DFT results

Q: What does DFT-PBE give for Mn2Sn3Ge (I41/amd)?
A: The formation energy is 0.26 eV per atom.

Q: What does DFT-PBE give for Na2PtVO4 (No. 12)?
A: The density is 5.354 g/cm³, the mean distance to the nearest neighbour is 1.948 Å, the lattice constant a is 12.91 Å, the lattice constant b is 3.037 Å, the lattice constant c is 6.281 Å and the β of the conventional cell is 116.3 °.

Task: estimate the PET-OMAD-S (machine-learned potential) result for WZr2SnS8 (No. 12).
Answer: volume 22.1 Å³ per atom

As measured, SnS (Fm-3m) has a volume of 24.39 Å³/atom (diffraction).
Q: What does PW91 give for rocksalt tin monosulfide?
A: The volume is 24.8 Å³ per atom.

Q: What does PBE0@PBE give for In3AlGa2N6 (P31m) (-3% uniaxial strain along [0001])?
A: The calculated band gap is 2.46 eV.

Experimentally, NiFe (P4/mmm) has a volume of 11.49 Å³/atom (diffraction).
Task: estimate the EAM (force field) result for NiFe (No. 166).
Answer: volume 10.6 Å³ per atom

Q: What does DFT (r2SCAN) give for thortveitite-type cadmium pyroarsenate (remark: doubtful: it includes the strain energy of another functional's geometry)?
A: The formation energy is -1.43 eV per atom.

Task: estimate the PBE0 result for NaLaSn2O6 (No. 123) (under an applied pressure of 9 GPa).
Answer: calculated smallest direct gap 5.077 eV